Computed values

| crystal | space group | system | method | volume per atom [A^3/atom] | expt. |
|---|---|---|---|---|---|
| RuNi | R-3m | - | PW91 | 12.5 | - |
| W3Mo | Pm-3m | - | LDA | 15.6 | - |
| In3PAsSb | Cm | - | PBE+D3(BJ) | 29.3 | - |
| zinc oxide | - | -1.6% uniaxial strain along [1-100] | Tersoff (force field) | 11.8 | unstrained ZnO (P63mc): volume 11.90 Å³/atom (293 K, diffraction) |